First-principles data

r2SCAN+rVV10, from the optical spectrum run on Li6CuIn12 [R-3, #148] finished: free-carrier plasma frequency ω_p = 4.93 eV
r2SCAN+rVV10, from the optical spectrum run on HfNbSn [I4/mmm, #139] finished: free-carrier plasma frequency ω_p = 3.82 eV
r2SCAN, from the optical spectrum run on Sr2PdGa [R3m] finished: free-carrier plasma frequency ω_p = 3.98 eV
PBEsol, from the optical spectrum run on Ba3Ta4O12 [Im-3m], wavelength: 633, thickness: 10 finished: free-carrier plasma frequency ω_p = 3.78 eV
r2SCAN, from the optical spectrum run on La5Ni2Al3 [Cmcm, #63] finished: free-carrier plasma frequency ω_p = 1.95 eV
r2SCAN, from the optical spectrum run on MgRh6P4 [P-6m2] finished: free-carrier plasma frequency ω_p = 2.69 eV
r2SCAN, from the optical spectrum run on Pt4BeZn3 [P4/mmm, #123] finished: free-carrier plasma frequency ω_p = 7.09 eV
r2SCAN, from the optical spectrum run on V3Co [Pm-3n, #223] finished: free-carrier plasma frequency ω_p = 3.51 eV
r2SCAN+rVV10, from the optical spectrum run on Y6IrSe5 [C2/m, #12] finished: free-carrier plasma frequency ω_p = 2.10 eV
r2SCAN, from the optical spectrum run on MnP-type NiSi [Pnma] finished: free-carrier plasma frequency ω_p = 5.40 eV [experiment: plasma energy 3.8 eV (Drude fit to optical constants)]
r2SCAN, from the optical spectrum run on Ti3Re2Cd [P4/mmm, #123] finished: free-carrier plasma frequency ω_p = 3.57 eV
r2SCAN, from the optical spectrum run on Sc5Se4S [I4/m] finished: free-carrier plasma frequency ω_p = 3.78 eV
r2SCAN, from the optical spectrum run on Dy3Al4 [P-4m2, #115] finished: free-carrier plasma frequency ω_p = 3.31 eV
r2SCAN+rVV10, from the optical spectrum run on Ti4Fe [I4/m] finished: free-carrier plasma frequency ω_p = 3.53 eV
r2SCAN, from the optical spectrum run on HfZrTi2As2 [I4mm] finished: free-carrier plasma frequency ω_p = 3.68 eV
r2SCAN, from the optical spectrum run on Na3Ta12O31 [Pm, #6] finished: free-carrier plasma frequency ω_p = 1.20 eV
r2SCAN, from the optical spectrum run on Sc4PtGa3 [Pmm2] finished: free-carrier plasma frequency ω_p = 3.10 eV
r2SCAN, from the optical spectrum run on Hf5C4N [Immm, #71] finished: free-carrier plasma frequency ω_p = 4.55 eV
r2SCAN+rVV10, from the optical spectrum run on Ac3SnSe2 [C2/c] finished: free-carrier plasma frequency ω_p = 3.19 eV
r2SCAN, from the optical spectrum run on La3SnTe2 [C2/c, #15] finished: free-carrier plasma frequency ω_p = 3.10 eV
r2SCAN+rVV10, from the optical spectrum run on Ti3PtN [R-3c, #167] finished: free-carrier plasma frequency ω_p = 2.22 eV
r2SCAN, from the optical spectrum run on Y2ScGe2 [P4/mbm, #127] finished: free-carrier plasma frequency ω_p = 2.83 eV
r2SCAN, from the optical spectrum run on Tb2MgGe2 [P4/mbm, #127] finished: free-carrier plasma frequency ω_p = 2.68 eV
r2SCAN, from the optical spectrum run on Nb3Mo3Al2 [R32, #155] finished: free-carrier plasma frequency ω_p = 2.94 eV
r2SCAN, from the optical spectrum run on LaIr [P63/mmc, #194] finished: free-carrier plasma frequency ω_p = 3.32 eV
r2SCAN+rVV10, from the optical spectrum run on Tm10In3Sb3 [P-62m] finished: free-carrier plasma frequency ω_p = 1.67 eV
r2SCAN, from the optical spectrum run on Y4Co4Ga [C2/m, #12] finished: free-carrier plasma frequency ω_p = 2.85 eV
r2SCAN, from the optical spectrum run on Rh7Pt2 [C2/m, #12] finished: free-carrier plasma frequency ω_p = 8.34 eV
r2SCAN, from the optical spectrum run on CsAu3Ga2 [Pnma] finished: free-carrier plasma frequency ω_p = 3.05 eV
r2SCAN, from the optical spectrum run on Heusler Co2MnGa [Fm-3m] finished: free-carrier plasma frequency ω_p = 3.27 eV
r2SCAN, from the optical spectrum run on Ca2Ag5 [Ibam] finished: free-carrier plasma frequency ω_p = 4.46 eV
r2SCAN, from the optical spectrum run on D019 trititanium aluminide finished: free-carrier plasma frequency ω_p = 2.23 eV